formula, space group, experiment, theory, V/N [Å3/atom]
rhombohedral HfZrCN, "R3m, rhombohedral", -, PBEsol, 12.1
zincblende gallium monophosphide, -, volume 20.24 Å³/atom (diffraction), PBEsol, 20.1
orthorhombic lithium copper bromide LiCuBr₂, "Pmn2₁, orthorhombic", -, PET-OMAD-S (machine-learned potential), 23.0
rhombohedral TiSn₃S₄Se₄, "R3m, rhombohedral", -, PBEsol, 23.8
monoclinic cadmium hafnium tin oxide Cd₄HfSnO₈, "P2/m, monoclinic", -, MACE-MPA-0 (machine-learned potential), 13.3
rock-salt InN, Fm-3m, InN (P63mc): volume 15.39 Å³/atom (diffraction), r2SCAN, 12.6
WMoTe4, Cm, -, PBE+D3(BJ), 24.4
orthorhombic PtSi, Pnma, volume 14.79 Å³/atom (diffraction), PET-OMat-S (machine-learned potential), 15.3
monoclinic hafnium titanium molybdenum oxide HfTiMo₂O₈, "P2, monoclinic", -, MACE-MPA-0 (machine-learned potential), 13.4
monoclinic Bi₄Sb₄Te₃Se₃, "Cm, monoclinic", -, PBE, 32.6
cubic SrHg intermetallic, "Pm-3m, cubic", volume 30.16 Å³/atom (diffraction), PBE, 32.1
hexagonal boron nitride, "P-6m2, hexagonal", BN (F-43m): volume 5.91 Å³/atom (diffraction), rev-vdW-DF2, 8.8